Calculated properties

CdSTe₄ (Pmn2₁); DFT-PBE; volume: 33.9 Å^3/atom
In₂NSb (P4̄m2); MACE-MPA-0 (machine-learned potential) (remark: doubtful: it relaxed to a cell whose proportions differ from the given one's by over 8%); volume: 24.2 Å^3/atom
thallium pyrovanadate (P3̄m1); PBE+U; volume: 19.6 Å^3/atom; vs lab value: volume 18.17 Å³/atom (293 K, diffraction)
GeSi₃O₈ (P312), P312-ordered, unlike-pair fraction 50%; SevenNet-0+D3(BJ) (machine-learned potential); volume: 16.1 Å^3/atom